Simulation summary

LDA gives Hg2 P2 Yb1 (P-3m1) (remark: doubtful: it includes the strain energy of another functional's geometry) an enthalpy of formation of -0.48 eV atom⁻¹. GGA-PBEsol gives As3 Pd4 Sr2 (I-4m2) (+0.5% isotropic strain within the (001) plane) a V/N of 20.4 Å³ per atom. HSE06 gives Cd2 Pb1 Se1 Te2 (P3m1) (at 1 GPa) a theoretical minimum direct band gap of 1.160 eV and a reciprocal of the direction-averaged inverse hole effective mass of 0.360 m0. HSE06 predicts that O4 Sn1 Zr1 (Pmmm) has a theoretical electronic band gap of 3.73 eV. r²SCAN+rVV10 predicts that BaGe3O4 (P-62c) has an effective mass of electrons of 0.53 m0. GGA-PBEsol predicts that Al2 Ba1 Mn2 O8 (P-3) has a magnetic moment of 0.46 μB/atom. DD-PBE0 gives Cd1 Cl4 Ge1 (C2/m) (in the CdGeBr<sub>4</sub> lattice) a theoretical minimum direct band gap of 5.246 eV. r²SCAN gives Mg3STe2 (Imm2) an incompressibility of 44 GPa. r²SCAN gives Ag1 In3 N2 Se2 (P-4m2) an enthalpy of formation of -0.22 eV atom⁻¹. HSE06 gives Al1 Ga1 Na2 Te4 (Pc) (in the Cu<sub>2</sub>AlGaTe<sub>4</sub> lattice) a theoretical minimum direct band gap of 2.225 eV. PBEsol+D3(BJ)-ATM gives SrGeF6 (Fm-3m) a theoretical minimum direct band gap of 6.335 eV. Experiment gives unstrained GaAs (cubic, F-43m) a band gap of 1.42 eV (direct). HSE06 gives SC16 GaAs (Pa-3) (+2% uniaxial strain along [110]) a theoretical electronic band gap of 0.00 eV. BEEF-vdW gives Co5 Ni1 Rh4 (P-6m2) ([11-20] axis strained uniaxially by +2%) a DOS near E<sub>F</sub> (about ±0.2 eV) of 1.275 states/eV per atom, a degree of spin polarisation around E<sub>F</sub> of -13.78 % and a maximum local spin moment of 1.787 μB. rVV10 gives C<sub>10</sub>H<sub>8</sub>Br<sub>2</sub>Cl<sub>2</sub>Sb<sub>2</sub>Pt (P-1) an enthalpy of formation of -0.01 eV atom⁻¹. GGA-PBEsol gives Co1 Pt12 Re3 (P4/mmm) a V/N of 14.7 Å³ per atom. GGA-PBEsol gives C2 N3 Ti8 (C2/m) an enthalpy of formation of -1.34 eV atom⁻¹. HSE06+D3 predicts that C<sub>4</sub>H<sub>6</sub>N<sub>2</sub>Te<sub>3</sub> (P2<sub>1</sub>/c) has a theoretical minimum direct band gap of 2.375 eV and a reciprocal of the direction-averaged inverse hole effective mass of 1.591 m0. WC gives Bi1 La1 Sb1 Y1 (R3m) ([11-20] axis strained uniaxially by -1%) a DOS near E<sub>F</sub> (about ±0.2 eV) of 0.160 states/eV per atom and a mean Fermi velocity ⟨v<sub>F</sub>⟩ of 5.958 10⁵ m/s. rigid-ion Morse (force field) gives Li10 O9 Zn4 (P4<sub>2</sub>/nmc) (+1% isotropic strain within the (001) plane) a V/N of 9.6 Å³ per atom. r²SCAN gives Ge4 Ni1 V5 (Pm) a theoretical electronic band gap of 0.00 eV. optPBE-vdW gives Co1 Ir9 Ru2 (P4/mmm) (biaxially strained by +1% in the (100) plane, cell otherwise fixed) (remark: doubtful) a magnetic moment of 0.06 μB/atom. PBEsol+U gives Au3 Ce1 Li2 (P4/mmm) a DOS near E<sub>F</sub> (about ±0.2 eV) of 1.037 states/eV per atom. MACE-MPA-0 (machine-learned potential) gives Cu5 Ni1 (P-3m1) a V/N of 11.8 Å³ per atom. MACE-MPA-0+D3(BJ) (machine-learned potential) predicts that Cd2 P1 Sb3 Sn2 (C2) has a G<sub>Hill</sub> of 10.32 GPa, a Young's modulus (Voigt–Reuss–Hill average) of 28.65 GPa, a ν (Hill average) of 0.389, a speed of sound (longitudinal, polycrystalline) of 3.176 km/s, a transverse elastic wave velocity in the polycrystal of 1.355 km/s and a Debye temperature from elastic constants of 144.1 K. HSE06 gives Al1 Cu1 W1 (Imma) (remark: doubtful: it includes the strain energy of another functional's geometry) an enthalpy of formation of -0.06 eV atom⁻¹. vdW-DF gives Ru1 W2 (P-3m1) (in the V<sub>2</sub>Ru lattice) a DOS near E<sub>F</sub> (about ±0.2 eV) of 0.931 states/eV per atom. Experimentally, MnCo2Sn (Fm-3m) has a volume of 13.57 Å³/atom (diffraction). MACE-MPA-0 (machine-learned potential) gives MnCo2Sn (Fm-3m) a V/N of 13.4 Å³ per atom. AM05+SOC gives MgMnSi (P4/nmm) (-1.2% uniaxial strain along [001]) a magnetic moment of 0.55 μB/atom. HSE06 predicts that Co2 Ge1 Ir1 Si2 (Amm2) (remark: doubtful: it relaxed to a cell whose proportions differ from the given one's by over 8%) has a DOS near E<sub>F</sub> (about ±0.2 eV) of 0.227 states/eV per atom, a degree of spin polarisation around E<sub>F</sub> of 45.49 % and a maximum local spin moment of 1.442 μB. PET-OMAD-S+D3(BJ) (machine-learned potential) predicts that C4 Te6 (P2<sub>1</sub>/c) (at 2 GPa) has a lowest Γ-point phonon frequency excluding acoustic modes (imaginary reported as negative) of 32.28 cm-1. PET-OMat-S (machine-learned potential) gives N2 Ti1 Zr1 (C2/m) ([100] axis strained uniaxially by -1.5%) a V/N of 10.9 Å³ per atom. r²SCAN predicts that Ni12 Si7 V2 (P-3) (in the Hf<sub>2</sub>Ni<sub>12</sub>Si<sub>7</sub> lattice) has a DOS near E<sub>F</sub> (about ±0.4 eV) of 0.510 states/eV per atom, a degree of spin polarisation around E<sub>F</sub> of -8.31 % and a maximum local spin moment of 2.284 μB.